rVV10 predicts that Co2Te2ClBr [Pmm2] has a magnetic moment of 0.02 μB per atom.

DFT-r2SCAN gives ZrCoHg [P-62m] (remark: doubtful: the cell isn't fully relaxed) a magnetic moment of 0.29 μB per atom.

PBEsol+SOC gives hexagonal CoIr₅ [P6̄2m, No. 189] (remark: not the ground state) a magnetic moment of 0.21 μB per atom.

optPBE-vdW predicts that Mn2Pd3Au6 [C2/m] has a magnetic moment of 0.77 μB per atom.

vdW-DF-C09 predicts that tetragonal CuPt₂Co [I4/mmm, No. 139] has a magnetic moment of 0.64 μB per atom.

DFT-r2SCAN predicts that the (100) face of tetragonal Fe₂La₃B₂N₃ [I4/mmm, No. 139] (5.5 Å film) has a magnetic moment of 0.44 μB per atom.

HLE17 predicts that the (001) face of perovskite CrInO₃ (5.2 Å film) (remark: not the ground state) has a magnetic moment of 0.60 μB per atom.

DFT-PBEsol predicts that triclinic Ag₂NiCo₂Rh [P1, No. 1] has a magnetic moment of 0.79 μB per atom.

DFT-PBEsol predicts that rhombohedral PtCo₃Ir₄Sr₈ [R3m, No. 160] has a magnetic moment of 0.29 μB per atom.

DFT-r2SCAN predicts that the (001) face of monoclinic VMn₂S₄ [C2/m, No. 12] (5.2 Å film) has a magnetic moment of 1.29 μB per atom.

DFT-PBEsol gives cubic MnCrVSi [F4̄3m, No. 216] a magnetic moment of 0.45 μB per atom.

DFT-PBEsol gives the (112̄0) face of rhombohedral PtNiO₃ [R3̄, No. 148] (5.1 Å film) (remark: not the ground state) a magnetic moment of 0.18 μB per atom.

DFT-PBEsol gives the (100) face of tetragonal Cu₂GdGe₂ [I4/mmm, No. 139] (8.1 Å film) a magnetic moment of 1.43 μB per atom.

DFT-r2SCAN predicts that hexagonal Ir₃Cr [P6₃/mmc, No. 194] has a magnetic moment of 0.23 μB per atom.

GAM gives trigonal Co₃Mn₂Ge [P3̄m1, No. 164] a magnetic moment of 1.57 μB per atom.

DFT-PBEsol predicts that tetragonal CoFe₂Si [I4/mmm, No. 139] has a magnetic moment of 1.06 μB per atom. Measurements on CoFe2Si (F-43m) find a saturation moment per atom of 1.22 μB (polycrystal, 5 K, SQUID magnetometry at 5 T).

PBEsol+SOC gives the (100) face of tetragonal Os₂PuSi₂ [I4/mmm, No. 139] (6.1 Å film) a magnetic moment of 0.97 μB per atom.

DFT-PBEsol predicts that cubic NiNaRb₂F₆ [Fm3̄m, No. 225] has a magnetic moment of 0.10 μB per atom.

DFT-PBEsol predicts that a film with its surfaces parallel to the (110) planes of Au₂MnMg (about 9 Å thick, with Zn for the outermost Mg) has a magnetic moment of 1.03 μB per atom.

DFT-r2SCAN predicts that the (101) face of tetragonal Rh₄Fe [I4/mmm, No. 139] (7.9 Å film) (remark: not the ground state; doubtful) has a magnetic moment of 0.68 μB per atom.

DFT-PBEsol predicts that the (112̄0) face of trigonal CoOsBaO₆ [P312, No. 149] (5.1 Å film) has a magnetic moment of 0.33 μB per atom.

MS-B86bl gives tetragonal praseodymium oxytelluride [I4/mmm, No. 139] a magnetic moment of 0.80 μB per atom.

DFT-r2SCAN predicts that a (100) film of Co2PtNi3Al6 (about 12 Å thick ({102} on the underlying tetragonal axes)) has a magnetic moment of 0.18 μB per atom.

DFT-r2SCAN gives the (112̄0) face of trigonal NiRhRu₄ [P3m1, No. 156] (5.3 Å film) (remark: doubtful) a magnetic moment of 0.45 μB per atom.